[optB88-vdW] Cs₂SnHgBr₆ in R3̄ (remark: doubtful: it includes the strain energy of another functional's geometry): formation energy from the elements = -1.42 eV per atom
[BEEF-vdW] Sr2AuO2Br in R-3m: me* = 0.73 m₀
[PBEsol] lithium tetraselenophosphate in Pmn2₁, external pressure of 6 GPa (remark: doubtful: two programs disagree under PBEsol): volume per atom = 19.0 Å³ per atom
[GW (G0W0@r2SCAN)] ordered Sr₀.₅Ca₀.₅O in P4/mmm, in the CaCdO₂ lattice: theoretical band-gap energy = 5.23 eV
[HSE06] MgScRhSn in F4̄3m: compression modulus = 98 GPa
[rev-vdW-DF2] Nb₂Si₃C₅ in R3m (remark: doubtful: it includes the strain energy of another functional's geometry): formation energy from the elements = -0.04 eV per atom
[LDA] NaSbN₂ in R3̄m: volume per atom = 12.1 Å³ per atom
[PBEsol] Sc₂Ru₄BCSi₂ in Amm2, in the Sc₂Co₄BCSi₂ lattice: D(E) averaged from about 0.2 eV below to about 0.2 eV above EF = 0.532 states/eV per atom
[LDA] ordered MgMnS₁.₅Te₀.₅ in Pm: volume per atom = 18.8 Å³ per atom
[PBEsol] KRb₂TlCl₆ in R3̄: volume per atom = 32.3 Å³ per atom
[PBEsol] La₂AsN in P4/mmm: D(E) averaged from about 0.2 eV below to about 0.2 eV above EF = 0.171 states/eV per atom, mean magnitude of the group velocity on the Fermi surface = 2.627 10⁵ m/s
[PBEsol] ordered In₀.₅Al₀.₂₅Ga₀.₂₅Se in P1: compression modulus = 27 GPa
[N12] lead diselenide in I4/mcm: min. optical phonon freq. at Γ (imag. as negative) = -46.72 cm^-1
[r2SCAN] ordered Ga₀.₅Al₀.₅N in Pmn2₁: formation energy from the elements = -1.14 eV per atom
[HISS] majindeite (Mg₂Mo₃O₈) (remark: doubtful: the cells may differ in a second way, such as a distortion that only some of them made, so their differences needn't come from the stated change): volume per atom = 11.2 Å³ per atom [experimental value: volume = 10.93 Å³/atom (293 K, diffraction)]
[rVV10] germanium ditelluride in P3̄m1, in the SiTe₂ lattice: min. optical phonon freq. at Γ (imag. as negative) = 69.85 cm^-1
[PBEsol] ordered SrTe₀.₂₅Se₀.₇₅ in R3̄m: me* = 0.36 m₀
[rVV10] Hf2PtSe6 in P-3m1, on the lattice of Hf2PtS6: min. optical phonon freq. at Γ (imag. as negative) = 33.32 cm^-1
[r2SCAN] Co₂AlGe₂ in P3̄m1: ab-plane electron-phonon resistivity at 300 K = 12.32 μΩ-cm, c-axis ρe-ph at 300 K = 18.72 μΩ-cm, electron-phonon coupling constant λ = 0.222, electron mean free path at 300 K = 12.33 nm
[r2SCAN] Ag₃Al in Cmmm, in the Zn₃Al lattice (remark: without LO-TO splitting): top zone-centre optical mode = 291 cm^-1
[r2SCAN] Zr4Pt4PbGeSn2 in Cm: directionally averaged hole effective mass (harmonic mean) = 0.387 m₀, Γ-point frequency of the computational cell's topmost phonon branch = 230.3 cm^-1, mixing energy relative to Zr₂Pt₂GeSn and Zr₂Pt₂PbSn in the R3m structure = 3.442 meV per atom
[PBEsol] HfPt₅ in Cmmm: min. optical phonon freq. at Γ (imag. as negative) = 96.17 cm^-1
[PET-MAD-S 1.6 (machine-learned potential)] Ag₂H₆N₂IBr in Pm: volume per atom = 15.4 Å³ per atom
[MACE-MPA-0 (machine-learned potential)] BaRhAg₂ in R3̄m: min. optical phonon freq. at Γ (imag. as negative) = 44.73 cm^-1
[PBEsol] hcp copper in P6₃/mmc: D(E) averaged from about 0.2 eV below to about 0.2 eV above EF = 0.326 states/eV per atom, mean magnitude of the group velocity on the Fermi surface = 9.504 10⁵ m/s, direction-averaged Drude plasma frequency = 8.756 eV, ab-plane unscreened plasma frequency = 8.668 eV, Drude plasma frequency for light polarized along c = 8.931 eV, ⟨ρλ⟩ (orientational average) = 6.548 10⁻¹⁶ Ω m² [experimental value: Cu (Fm-3m): plasma energy = 9.3 eV (optical constants), plasma energy = 8.8 eV (Drude fit to optical data), plasma energy = 8.4 eV (300 K, infrared Drude fit)]
[r2SCAN] Cs₂SrCd₂S₄ in C2/m: mean distance between the cadmium site and the 4 closest atoms = 2.587 Å
[rVV10] cadmium monosulfide in C2: theoretical band-gap energy = 0.71 eV [experimental value: CdS (greenockite, P63mc): band gap = 2.4 eV]
[BEEF-vdW] TiPd2In in Fm-3m: D(E) averaged from about 0.2 eV below to about 0.2 eV above EF = 0.909 states/eV per atom, mean magnitude of the group velocity on the Fermi surface = 2.833 10⁵ m/s, VRH shear modulus G = 30.79 GPa, Hill Young's modulus EH = 85.69 GPa, elastic constant C11 = 145.0 GPa, elastic constant C12 = 125.0 GPa
[r2SCAN] Sr₄MgTe₅ in R3̄m: volume per atom = 35.3 Å³ per atom
[TM] ordered CuIn₀.₅Al₀.₅SSe in P1: me* = 0.14 m₀
[DD-r2SCANH] ZnTa2O6 in P42/mnm, +3% uniaxial strain along [001]: theoretical band-gap energy = 4.94 eV [experimental value: unstrained ZnTa2O6 (Pbcn): band gap = 4.36 eV]
[PET-OMat-S (machine-learned potential)] OsPdBi in F4̄3m: volume per atom = 20.7 Å³ per atom